InGa2AlAs4 (indium gallium aluminum arsenide) [I-42m] by PET-OMAD-S (machine-learned potential) → shear modulus (VRH average) 31.90 GPa, Hill-averaged Young's modulus 81.51 GPa, elastic stiffness constant C11 88.26 GPa, elastic stiffness constant C12 47.00 GPa, elastic stiffness constant C13 47.41 GPa, elastic stiffness constant C33 89.85 GPa
B1 lithium chloride by GGA-PBE → shear modulus (VRH average) 20.38 GPa, Hill-averaged Young's modulus 50.39 GPa, elastic stiffness constant C11 51.92 GPa, elastic stiffness constant C12 21.77 GPa, elastic stiffness constant C44 24.95 GPa [expt.: shear modulus = 20.04 GPa (rock salt, 300 K, Hill average of single-crystal constants, ultrasonic pulse), Young's modulus = 47.97 GPa (NaCl structure, polycrystal, 298 K, Voigt-Reuss-Hill average of single-crystal constants, from single-crystal elastic constants), C11 = 49.27 GPa (B1, single crystal, 298 K, adiabatic), C12 = 22.8 GPa (single crystal, 300 K), C44 = 24.6 GPa (NaCl structure, single crystal, 298 K, adiabatic, ultrasonic)]
gold (Au), at 6 GPa by PET-OMAD-S (machine-learned potential) → shear modulus (VRH average) 24.46 GPa, Hill-averaged Young's modulus 70.47 GPa, elastic stiffness constant C11 215.5 GPa, elastic stiffness constant C12 188.0 GPa, elastic stiffness constant C44 35.95 GPa, VRH Poisson's ratio 0.440 [expt.: Au (Fm-3m) at ambient pressure: Young's modulus = 77 GPa (298 K, commercial purity), Poisson's ratio = 0.42; Au (fcc, Fm-3m) at ambient pressure: shear modulus = 27 GPa, C11 = 192.9 GPa (single crystal, 298 K, adiabatic), C12 = 163 GPa (298 K), C44 = 41.5 GPa (single crystal, 298 K, adiabatic)]
LiCoSe2 (lithium cobalt selenide) [R-3m] by PET-OMAD-S (machine-learned potential) → shear modulus (VRH average) 31.59 GPa, Hill-averaged Young's modulus 80.37 GPa, elastic stiffness constant C11 144.4 GPa, elastic stiffness constant C12 46.94 GPa, elastic stiffness constant C13 27.64 GPa, elastic stiffness constant C33 72.55 GPa